Computed values

At the DFT (LDA) level, the Bi_Sr defect in SrCu2O3 [#65] (1 in 6) shows a N(E) within ~0.4 eV of EF of 0.318 states/eV per atom. At the DFT (r2SCAN) level, the Vac_Cu⁰ defect in BaSr2Cu [#160] (28-atom cell) shows a N(E) within ~0.4 eV of EF of 1.040 states/eV per atom. According to hybrid DFT (HSE06), La2Pd4AgSi3 [#115] has a N(E) within ~0.4 eV of EF of 0.426 states/eV per atom. At the DFT (PBEsol) level, ScCo4Al3 [P4/mmm] shows a N(E) within ~0.4 eV of EF of 0.453 states/eV per atom. According to hybrid DFT (HSE06), ScRh6Ga5 [C2/m] has a N(E) within ~0.4 eV of EF of 0.244 states/eV per atom. According to HSE12, CoNiCuAl3 [#99] has a N(E) within ~0.4 eV of EF of 0.235 states/eV per atom, a spin polarization ratio near the Fermi energy of -26.11 % and a highest spin moment of any atom of 1.473 μB. According to DFT (r2SCAN), Y5Rh2O12 [#12] has a N(E) within ~0.4 eV of EF of 0.212 states/eV per atom, a spin polarization ratio near the Fermi energy of -86.38 %, a Hill-averaged shear modulus GH of 70.41 GPa, an E_VRH of 184.8 GPa, a highest spin moment of any atom of 0.769 μB and a polycrystalline Poisson's ratio ν (Hill average) of 0.312. At the DFT (PBEsol) level, Y2MnNi4P3 [P-4m2] shows a N(E) within ~0.4 eV of EF of 0.626 states/eV per atom, a spin polarization ratio near the Fermi energy of 7.03 % and a highest spin moment of any atom of 2.870 μB. According to r2SCAN+SOC, TaNbW4 [#164] has a N(E) within ~0.4 eV of EF of 0.475 states/eV per atom. At the DFT (LDA) level, the Al_Ni defect (site 5 of 5) in VNi12Sb3 [#123] (8.33% Al) shows a N(E) within ~0.4 eV of EF of 0.802 states/eV per atom. According to DFT (PBEsol), the Vac_Si⁰ defect (next to 3 Ni and 6 Ta) in TaNiSi [#189] (27-atom cell) has a N(E) within ~0.4 eV of EF of 0.716 states/eV per atom. According to TASK, NiAs-type AlP (remark: doubtful) has a N(E) within ~0.4 eV of EF of 0.074 states/eV per atom. According to DFT (PBEsol), Nb substituting for Ta in A15 Ta3Au [Pm-3n] (1 in 24) (remark: doubtful: the average over energy may be far from the value at the Fermi level itself, and can even change the other way) has a N(E) within ~0.4 eV of EF of 1.107 states/eV per atom. According to DFT (r2SCAN), CaMg2Y3 [#123] has a N(E) within ~0.4 eV of EF of 1.077 states/eV per atom. At the DFT (r2SCAN) level, the Vac_Mn⁰ defect in YMnSi [#62] (24-atom cell) shows a N(E) within ~0.4 eV of EF of 0.559 states/eV per atom, a spin polarization ratio near the Fermi energy of -9.64 %, a M_tot per cell of 3.614 μB and a highest spin moment of any atom of 3.812 μB. At the TM level, CaCu2O3 [#59] shows a N(E) within ~0.4 eV of EF of 0.280 states/eV per atom. At the DFT (r2SCAN) level, the Fe_Pt defect in Hf2PtGe2 [#12] (16.7% Fe) shows a N(E) within ~0.4 eV of EF of 0.384 states/eV per atom. According to DFT (r2SCAN), the Vac_Ni⁰ defect in Ti2CoNi2Si4 [#164] (36-atom cell) has a N(E) within ~0.4 eV of EF of 0.473 states/eV per atom. At the OFR2 level, the Ni_Pt defect in Cr3Si-type Nb3Pt (12.5% Ni) (remark: doubtful: the average over energy may be far from the value at the Fermi level itself, and can even change the other way) shows a N(E) within ~0.4 eV of EF of 1.084 states/eV per atom. According to DFT (PBEsol), the Se_Te defect (site 1 of 2) in Y4SiGeTe2 [#10] (1 in 8) has a N(E) within ~0.4 eV of EF of 0.258 states/eV per atom. At the HISS level, URhSn [#189] shows a N(E) within ~0.4 eV of EF of 0.244 states/eV per atom, a spin polarization ratio near the Fermi energy of 26.32 % and a highest spin moment of any atom of 1.989 μB. Experiment gives it an ordered moment of 2.1 μB (for U, neutron scattering). According to hybrid DFT (HSE06), the B_O defect in YCu6O8 [#225] (1 in 32) has a N(E) within ~0.4 eV of EF of 0.294 states/eV per atom. According to r2SCAN+rVV10, the Vac_Al⁰ defect in TiMn2Al [#123] (32-atom cell) (remark: doubtful) has a N(E) within ~0.4 eV of EF of 0.624 states/eV per atom, a spin polarization ratio near the Fermi energy of -34.74 %, a M_tot per cell of 29.93 μB and a highest spin moment of any atom of 2.810 μB. At the r2SCAN+SOC level, a freestanding sheet of Zr2TaSe6 shows a N(E) within ~0.4 eV of EF of 0.387 states/eV per atom. At the DFT (r2SCAN) level, TiTe [#129] shows a N(E) within ~0.4 eV of EF of 0.713 states/eV per atom. At the DFT (LDA) level, the In_i⁰ defect in InBi [#64] (32-atom cell) shows a N(E) within ~0.4 eV of EF of 0.515 states/eV per atom. At the TM level, Zr substituting for Ti in TiMo2Al8 [Cm] (1 in 5) shows a N(E) within ~0.4 eV of EF of 0.435 states/eV per atom. At the hybrid DFT (HSE06) level, the H_i⁰ defect in NbCuSe2 [#186] (32-atom cell) shows a N(E) within ~0.4 eV of EF of 0.206 states/eV per atom. According to DFT (PBEsol), the Al_Fe defect in FeIr4 [#12] (1 in 6) has a N(E) within ~0.4 eV of EF of 0.916 states/eV per atom, a spin polarization ratio near the Fermi energy of 0.97 %, a M_tot per cell of 2.703 μB and a highest spin moment of any atom of 2.449 μB. At the mBEEF level, Au4Zn3In [#123] shows a N(E) within ~0.4 eV of EF of 0.233 states/eV per atom. At the DFT (r2SCAN) level, B4AlSbP2As2 [#44] shows a N(E) within ~0.4 eV of EF of 0.112 states/eV per atom. At the DFT (r2SCAN) level, the Y_Nb defect in AlB2-type NbB2 (4.17% Y) shows a N(E) within ~0.4 eV of EF of 0.313 states/eV per atom.